Simulation summary

formula  symmetry  system  functional  result  experiment
Ti₅SnIn₂O₂  I4/mmm, #139  -  BLYP+U  electronic density of states near the Fermi level (within about 0.4 eV) 0.794 states/eV per atom  -
Ga₇NAs₆  R3m, #160  on the lattice of In7NAs6  r2SCAN meta-GGA  electronic density of states near the Fermi level (within about 0.4 eV) 0.098 states/eV per atom  -
Ti2Cr2CN  Imma  -  DFT (PBEsol)  electronic density of states near the Fermi level (within about 0.4 eV) 0.478 states/eV per atom; G_VRH 166.4 GPa; Young's modulus E in the Hill approximation 413.1 GPa; maximum zone-centre vibrational frequency of the computational cell 687.1 cm⁻¹; mixing enthalpy with respect to P4/nmm TiCrN and P4/nmm TiCrC -8.313 meV/atom; Hill-averaged Poisson ratio 0.241  -
GdYBi  I4/mmm  -  HSE06 hybrid DFT  electronic density of states near the Fermi level (within about 0.4 eV) 0.565 states/eV per atom; near-E_F spin polarization 4.45 %; maximum spin magnetic moment on a single atom 7.747 Bohr magnetons  -
HfB  P2₁/m, #11  -  BEEF-vdW  electronic density of states near the Fermi level (within about 0.4 eV) 0.522 states/eV per atom  -
ZrNb₂N₃  P-6m2, #187  -  WC  electronic density of states near the Fermi level (within about 0.4 eV) 0.307 states/eV per atom  -
VTaNbC₃  P-3m1, #164  on the lattice of TiTaNbC3  HSE06 hybrid DFT  electronic density of states near the Fermi level (within about 0.4 eV) 0.332 states/eV per atom  -
Sc₂PS  P4/mmm, #123  -  TM  electronic density of states near the Fermi level (within about 0.4 eV) 0.356 states/eV per atom  -
In₄PN₂Sb  Pm, #6  -  SCAN  electronic density of states near the Fermi level (within about 0.4 eV) 0.153 states/eV per atom  -
Ti6HfNb2In3  Cmmm  +1.2% biaxial strain in the (001) plane  HSE06 hybrid DFT  electronic density of states near the Fermi level (within about 0.4 eV) 0.756 states/eV per atom; strain-induced change in total energy 2.834 meV/atom; average in-plane stress (σ_xx + σ_yy)/2 (tensile > 0) 1.941 GPa  -
ordered Ta₁.₅Nb₀.₅VC₃  P3m1, #156  -  r2SCAN meta-GGA  electronic density of states near the Fermi level (within about 0.4 eV) 0.393 states/eV per atom  -
Fe2CoGe  P4/mmm  -  PBEsol+SOC  electronic density of states near the Fermi level (within about 0.4 eV) 0.985 states/eV per atom; maximum spin magnetic moment on a single atom 2.211 Bohr magnetons; maximum absolute site-resolved orbital moment m_orb 0.052 Bohr magnetons  -
YScSeS  Cm, #8  -  AM05  electronic density of states near the Fermi level (within about 0.4 eV) 0.344 states/eV per atom  -
V6Mo3ZnW2  Immm  -  HSE06 hybrid DFT  electronic density of states near the Fermi level (within about 0.4 eV) 0.612 states/eV per atom  -
W2Ti4C5Si  P3m1  on the lattice of W2Mo4C5Si  OFR2  electronic density of states near the Fermi level (within about 0.4 eV) 0.526 states/eV per atom  -
cubic ReO₃  -  -  DFT (PBEsol)  electronic density of states near the Fermi level (within about 0.4 eV) 0.216 states/eV per atom; intraband plasma frequency ω_p (isotropic average) 5.805 eV; orientationally averaged ρλ figure of merit 13.04 10⁻¹⁶ Ω m²  plasma energy 5.5 eV (by Drude analysis of optical data, on a bulk sample)
Pt₂Pd₂Ag  C2/m, #12  -  r2SCAN meta-GGA  electronic density of states near the Fermi level (within about 0.4 eV) 1.339 states/eV per atom; maximum zone-centre vibrational frequency of the computational cell 208.9 cm⁻¹  -
Na₂Pd₃  C2/m, #12  -  HSE06 hybrid DFT  electronic density of states near the Fermi level (within about 0.4 eV) 0.303 states/eV per atom  -
LaYRu₂Ge₂Si₄  Amm2, #38  -  r2SCAN+SOC  electronic density of states near the Fermi level (within about 0.4 eV) 0.352 states/eV per atom; mixing enthalpy with respect to I4mm LaRuGeSi₂ and I4mm YRuGeSi₂ 3.540 meV/atom  -
Sc6Bi4SeS  C2/m  -  BEEF-vdW  electronic density of states near the Fermi level (within about 0.4 eV) 0.508 states/eV per atom; mixing enthalpy with respect to Immm Sc₃Bi₂Se and Immm Sc₃Bi₂S 0.493 meV/atom  -
Mg2Y6Ga3Si  I4mm  -1.6% biaxial strain in the (001) plane  HISS  electronic density of states near the Fermi level (within about 0.4 eV) 0.454 states/eV per atom; strain-induced change in total energy 3.914 meV/atom; average in-plane stress (σ_xx + σ_yy)/2 (tensile > 0) -1.495 GPa  -
Y₃Sc₅O₄  C2, #5  -  HSE06 hybrid DFT  electronic density of states near the Fermi level (within about 0.4 eV) 0.404 states/eV per atom; mixing enthalpy with respect to I41/amd Sc₂O and I41/amd Y₂O 47.66 meV/atom  -
θ-MnN  -  -3% uniaxial strain along [110]  r2SCAN meta-GGA  electronic density of states near the Fermi level (within about 0.4 eV) 0.301 states/eV per atom; maximum zone-centre vibrational frequency of the computational cell 555.2 cm⁻¹; maximum spin magnetic moment on a single atom 3.403 Bohr magnetons; strain-induced change in total energy 7.802 meV/atom; uniaxial normal stress (compression negative) -10.38 GPa  unstrained MnN (θ, tetragonally distorted rocksalt, I4/mmm): ordered moment 3.3 μB (for Mn, 298 K, neutron powder diffraction)
ScZn2  Cmmm  -  DFT (PBEsol)  electronic density of states near the Fermi level (within about 0.4 eV) 0.687 states/eV per atom; intraband plasma frequency ω_p (isotropic average) 5.678 eV; basal-plane Drude plasma energy ħω_p 4.947 eV; c-axis Drude plasma frequency 6.913 eV; orientationally averaged ρλ figure of merit 8.906 10⁻¹⁶ Ω m²; ρ_0λ within the basal plane 11.28 10⁻¹⁶ Ω m²  -